tetragonal double perovskite Sr₂GaSbO₆(100), d_slab = 11.0 Å | WC | computed band gap 0.93 eV [expt.: bulk Sr2GaSbO6 (B-site ordered tetragonal double perovskite, I4/m): band gap 3.83 eV (powder, 300 K, diffuse reflectance)]
ordered Al₀.₆₂₅Ga₀.₃₇₅Te₀.₃₇₅Se₀.₃₇₅S₀.₂₅ in #6 | PBE+D4 | hole mass (harmonic mean over directions) 0.304 m_e
ordered Mg₀.₅Cd₀.₅S₀.₅Se₀.₅(112̄0) in #160, d_slab = 6.2 Å | HSE | computed band gap 3.23 eV
Hf2 Se6 Zr1 in #162, nanosheet, number of layers: 4 | PBE0@PBE | ionization potential 6.24 eV
L12 PdAu3 in Pm-3m | r2SCAN+rVV10 | computed band gap 0.00 eV
InAl2As3 in P3m1 | GGA-PBEsol | lattice constant a 4.113 Å | lattice constant c 10.07 Å
HgPb3S4 in Pm-3m | GGA-PBEsol | bulk modulus 62 GPa
ZrTiO4 in I-4m2, (100) surface, 5.9 Å film | GGA-PBEsol (remark: doubtful: it includes the strain energy of another functional's geometry) | surface energy 0.78 J/m²
1T-SnSe2 in P-3m1 | PBE0@PBE | computed band gap 1.58 eV [expt.: band gap 1.0 eV (1T layered hexagonal (trigonal), optical absorption)]
ordered AlP₀.₅As₀.₅ in #160 | SevenNet-l3i5 (machine-learned potential) | elastic constant C44 30.84 GPa | Poisson's ratio (Hill average) 0.301 | Vickers hardness (empirical estimate) 5.380 GPa | longitudinal speed of sound in a polycrystal 6.438 km/s | transverse speed of sound in a polycrystal 3.438 km/s | elastic Debye temperature 407.9 K
PbGeO3 in C2/m, (001) surface, 20.1 Å film | GGA-PBEsol | mean distance to the nearest neighbour 1.947 Å | distance between the film's outermost nuclei 17.82 Å | shortest distance between two atoms 1.827 Å
A15 Mo₃Os in #223, neutral O interstitial (Oᵢ), 32-site supercell, μ_Os at the Os-rich limit | r2SCAN+D3(BJ)-ATM | formation energy -0.17 eV
Ca2 O6 Sn1 Ti1 in #123 | rSCAN (remark: doubtful: it includes the strain energy of another functional's geometry) | formation energy -2.85 eV per atom
Ge | r²SCAN | volume 22.8 Å³ per atom [expt.: volume 22.64 Å³/atom (298 K, diffraction)]
AlB5P5N in P31m | PET-MAD-S 1.6 (machine-learned potential) | shear modulus (Hill average) 133.2 GPa | Young's modulus (Hill average) 314.5 GPa | elastic constant C11 339.3 GPa | elastic constant C12 72.48 GPa | elastic constant C13 54.55 GPa | elastic constant C33 438.9 GPa
wurtzite BeSe(112̄0), d_slab = 14.6 Å | GGA-PBE | ionization potential 5.93 eV
Te(100) in #65, d_slab = 4.5 Å | LDA | computed band gap 0.00 eV [expt.: bulk Te (P3121): band gap 0.33 eV (0 K)]
NiSi, (001) film, about 8 Å thick | GGA-PBE | work function 4.39 eV
Ag1 In1 Te2(112̄0) in #160, d_slab = 6.9 Å | PET-OMAD-S (machine-learned potential) | surface energy 0.24 J/m²
Al1 Zr2(101) in #140, d_slab = 4.2 Å | GGA-PBE | surface energy 1.65 J/m²
K3 O8 Ta1 in #121 | r²SCAN | computed widest gap near the Fermi level 3.945 eV | computed gap between filled and empty levels 3.945 eV
BiInSe3 in R3m | MACE-MPA-0+D3(BJ) (machine-learned potential) | formation energy -0.50 eV per atom
ordered PbSe₀.₅S₀.₅(110) in #123, d_slab = 6.1 Å | LDA (remark: doubtful: it includes the strain energy of another functional's geometry) | surface energy 0.23 J/m²
vacancy-ordered double perovskite Cs₂PtI₆ | GGA-PBEsol | computed band gap 0.36 eV [expt.: band gap 1.3 eV (powder, experimental gap)]
InVC2 in R3m, (11-20) surface, 6.8 Å film | revPBE | electron affinity 3.66 eV
ordered Ge₀.₂₅Si₀.₇₅(100) in #12, 6.3 Å layer with hydrogen surface passivation | AM05 | ionization potential 4.67 eV
Cu(001), d_slab = 8.9 Å | GGA-PBEsol | work function 4.66 eV [expt.: work function 4.6 eV (single crystal, (001) face)]
Al2 As2 B1 Sb1(100) in #44, d_slab = 3.9 Å | TPSS | electron affinity 3.74 eV
Cr2 Ge6 Mo1(001) in #21, d_slab = 20.0 Å | GGA-PBEsol (remark: doubtful) | work function 4.47 eV
Br1 Cr1 O1, nanosheet | revPBE | ionization potential 5.10 eV
orthorhombic NiGe(001), d_slab = 8.6 Å | LDA (remark: doubtful: it includes the strain energy of another functional's geometry) | surface energy 1.94 J/m²
N1 Na1 O2(110) in #44, d_slab = 14.8 Å | PBE+D3(BJ) | ionization potential 5.67 eV